First-principles data

Calculations on rhombohedral Sc₂Y₂AlN₅ (R3m) (+2.25% (0001) biaxial strain) with DFT (PBEsol) yield an E_strain of 15.36 meV/atom and an average in-plane stress (tensile positive) of 9.082 GPa.
Calculations on HfO2 (P42/nmc) (at 8 GPa) with BLYP yield a mean atomic volume of 11.3 A^3/atom. In the lab, HfO2 (P21/c) at ambient pressure shows a volume of 11.53 Å³/atom (diffraction).
With HSEsol, we obtain for trigonal GeBi₃SbTe₇ (P3m1) a theoretical band gap E_g of 0.59 eV.
Calculations on orthorhombic BaScInSi₂ (Cmmm) with DFT (PBE) yield a unit cell dimension a of 10.98 Å, a b lattice parameter of 12.05 Å, a c-axis lattice parameter of 3.812 Å, a volumetric mass density of 4.652 g cm⁻³, a nearest-neighbor distance averaged over all atoms of 2.788 Å and a shortest Sc–neighbor distance in the first coordination shell of 2.772 Å.
With DFT (PBEsol), we obtain for tetragonal PtNi₃Al₄ (P4/mmm) a mean atomic volume of 12.4 A^3/atom.
With r2SCAN meta-GGA, we obtain for cubic Ba₂ZrSnO₆ (Fm3̄m) a theoretical lowest direct bandgap of 4.818 eV. Experimentally, BaZr0.5Sn0.5O3 (alloy, Pm-3m) has a band gap of 4.2 eV (UV-vis diffuse reflectance at room temperature).
With HSE06@PBE, we obtain for a sheet of Ge₂PtS₃Se₃ a theoretical band gap E_g of 1.14 eV.
Calculations on TiSnS4 (Imma) with DFT (PBEsol) yield a unit cell dimension a of 6.853 Å, a b lattice parameter of 7.304 Å, a c-axis lattice parameter of 10.16 Å, a volumetric mass density of 3.851 g cm⁻³, a nearest-neighbor distance averaged over all atoms of 2.454 Å and a shortest Sn–neighbor distance in the first coordination shell of 2.544 Å.
With DFT (PBE), we obtain for antifluorite Mg₂Sn (Fm3̄m) (at 0.5 gigapascals) (remark: without LO-TO splitting) a highest Γ-point phonon frequency of 234 1/cm. When Mg2Sn (antifluorite, Fm-3m) at ambient pressure is measured, the highest zone-centre phonon is 221 cm⁻¹ (ceramic, 300 K, Raman spectroscopy).
Calculations on tetragonal Pb₂HfTiO₆ (P4/mmm) with MACE-MPA-0 (machine-learned potential) (remark: without LO-TO splitting) yield a highest Γ-point phonon frequency of 718 1/cm.
With vdW-DF-C09, we obtain for cubic SrB₆ (Pm3̄m) (-2.4% axial strain along [110] at fixed cross-section) an E_strain of 5.554 meV/atom and a uniaxial normal stress (compression negative) of -7.111 GPa.
Calculations on trigonal ordered WS₀.₅Se₁.₅ (P3̄m1) (ordered, space group P3̄m1, 5% unlike pairs) with rev-vdW-DF2 yield a formation energy per atom of -0.65 eV/atom.